Calculated properties

compound & space group & case & experimental value & functional & remark & result \\
\hline
V2SiMoC4 & P3m1 & - & - & DFT-PBEsol & - & bulk elastic modulus 218 GPa \\
ScTe & P-6m2, No. 187 & - & ScTe (P63/mmc): volume 24.71 Å³/atom (293 K, diffraction) & PET-OMAD-S (machine-learned potential) & - & atomic volume 24.3 Å^3/atom \\
Pb$_{6}$S$_{3}$SeTe$_{2}$ & C2/m, No. 12 & +5.4% shear strain between [010] and [100] & - & DFT (r2SCAN) & - & E(ε) − E(0) 13.28 meV atom⁻¹; shear stress component 2.654 GPa \\
VMoSi4 & C2/m & - & - & PET-OMAD-S (machine-learned potential) & - & minimum optical phonon frequency ω$_{min}$ at the Γ point (imaginary modes negative) 222.4 cm⁻¹ \\
GaAl$_{3}$PN$_{3}$ & Pm, No. 6 & - & - & TASK & - & calculated energy band gap 0.36 eV \\
AgInSnSe4 & I-4 & - & - & DFT-PBEsol & - & maximum zone-centre vibrational frequency of the computational cell 230.5 cm⁻¹ \\
L12 Pt$_{3}$In & - & -0.8% biaxial strain in the (111) plane & - & hybrid DFT (HSE06) & - & density of states within about 0.2 eV of the Fermi energy 0.564 states/eV per atom; mean magnitude of the group velocity on the Fermi surface 5.037 10⁵ m/s; E(ε) − E(0) 2.355 meV atom⁻¹; mean biaxial stress (tension positive) -2.958 GPa \\
Ga$_{3}$AlAsP$_{3}$ & Pmm2, No. 25 & - & - & hybrid DFT (HSE06) & - & calculated minimum direct energy gap 2.254 eV \\
Fr$_{2}$KYI$_{6}$ & Fm-3m, No. 225 & - & - & DFT-PBEsol & doubtful & electron effective mass m* 1.02 m₀ \\
CsBi$_{2}$F$_{7}$ & Cmmm, No. 65 & at 5 GPa & - & SevenNet-l3i5 (machine-learned potential) & - & atomic volume 18.5 Å^3/atom \\
L10 MnAl & - & -1% uniaxial strain along [100] & unstrained MnAl (τ, P4/mmm): ordered moment 1.94 μB (for Mn) & r2SCAN+rVV10 & - & density of states within about 0.2 eV of the Fermi energy 0.499 states/eV per atom; mean magnitude of the group velocity on the Fermi surface 5.539 10⁵ m/s; electron spin polarization in an energy window around E$_{F}$ -43.62 %; largest local magnetic moment (spin contribution) 2.866 Bohr magnetons; E(ε) − E(0) 0.964 meV atom⁻¹; stress along the uniaxial loading direction (positive for tension) -2.418 GPa \\
Co2Ni3Ag & P4/mmm & -1.5% biaxial strain in the (001) plane & - & DFT (r2SCAN) & - & atomic volume 11.6 Å^3/atom \\